DFT results

orthorhombic scandium orthotantalate (ScTaO4) (Cmc21), +3% uniaxial strain parallel to [010] by SevenNet-0 (machine-learned potential) -> volume 13.2 Å³/atom
trigonal GeSi3O8 (P321), P321-ordered, unlike-pair fraction 50% by rigid-ion Morse (force field) -> volume 17.6 Å³/atom
monoclinic Ni6PtRuSi8 (Pm) by MACE-MPA-0 (machine-learned potential) -> volume 12.8 Å³/atom
tetragonal NbBiPb2O6 (I4/m) by r2SCAN -> volume 15.0 Å³/atom
InGaS2 (P4/mmm) by r2SCAN -> volume 20.2 Å³/atom
trigonal Bi3Sn2Ag3Au7 (P3m1) by optB88-vdW -> volume 23.7 Å³/atom
trigonal SiGe (P3m1) by GFN1-xTB (tight binding) -> volume 23.1 Å³/atom
4H-SiC (P63mc), at 15 GPa by PBE -> volume 9.9 Å³/atom; vs experiment: SiC (R3m) at ambient pressure: volume 10.36 Å³/atom (diffraction)
brookite (titanium(IV) oxide), -1% uniaxial strain parallel to [010] by SevenNet-l3i5 (machine-learned potential) -> volume 11.0 Å³/atom; vs experiment: unstrained TiO2 (Pbca): volume 10.72 Å³/atom (diffraction)
Ir2Mn4O9 (P-3c1) by PBE+U -> volume 11.4 Å³/atom
rhombohedral AlGaAsSb (R3m) by PET-MAD-S 1.6 (machine-learned potential) -> volume 25.8 Å³/atom
orthorhombic PtPd (Imma) by LDA -> volume 14.5 Å³/atom
antifluorite dimagnesium stannide, at 0.5 GPa by MACE-MPA-0 (machine-learned potential) -> volume 25.6 Å³/atom; vs experiment: Mg2Sn (Fm-3m) at ambient pressure: volume 25.73 Å³/atom (diffraction)
Hf5CO4 (R-3m) by PBE -> volume 11.9 Å³/atom
orthorhombic GeSi3 (Pmn21) by MACE-MPA-0 (machine-learned potential) -> volume 21.1 Å³/atom
trigonal NbSnS2Se2 (P3m1) by PBE+D3(BJ) -> volume 21.2 Å³/atom